K2SO4 (Pnma): calculated and measured properties

Volume
- lab: 15.36 Å³/atom (200 K, diffraction)
- lab: 15.50 Å³/atom (diffraction)
- calculated, r2SCAN+D3: 14.97 Å³/atom
- calculated, AM05: 16.03 Å³/atom
- calculated, HSE06+D3: 14.91 Å³/atom
- calculated, DFT-HSE06: 15.91 Å³/atom
- calculated, PBE0: 15.89 Å³/atom
- calculated, DFT (LDA): 14.16 Å³/atom
- calculated, DFT-PBE: 16.41 Å³/atom
- calculated, revPBE+D3: 15.94 Å³/atom
- calculated, DFT-PBEsol: 15.36 Å³/atom
- calculated, RPBE: 18.02 Å³/atom
- calculated, optB86b-vdW: 15.28 Å³/atom
- calculated, DFT-r2SCAN: 15.35 Å³/atom
- calculated, PBE+D3: 15.56 Å³/atom
- calculated, r2SCAN0: 15.17 Å³/atom

Formation energy
- lab: -1437.8 kJ/mol, or -2.1288 eV/atom (formation enthalpy, arcanite, 298 K)
- lab: -1438 kJ/mol, or -2.129 eV/atom (formation enthalpy, orthorhombic)
- lab: -1434 kJ/mol, or -2.123 eV/atom (formation enthalpy, 298 K)
- calculated, DFT-HSE06: -1.943 eV/atom
- calculated, r2SCAN0: -2.072 eV/atom
- calculated, DFT-PBEsol: -1.963 eV/atom
- calculated, HSEsol: -2.024 eV/atom
- calculated, DFT-PBE: -1.866 eV/atom
- calculated, r2SCAN+D4: -2.076 eV/atom
- calculated, PBE+D3: -1.965 eV/atom
- calculated, LAK: -2.083 eV/atom
- calculated, PBE0: -1.952 eV/atom
- calculated, RPBE: -1.73 eV/atom
- calculated, vdW-DF3-opt2: -2.013 eV/atom
- calculated, revPBE+D3: -1.922 eV/atom
- calculated, DFT-r2SCAN: -2.047 eV/atom
- calculated, DFT (LDA): -2.195 eV/atom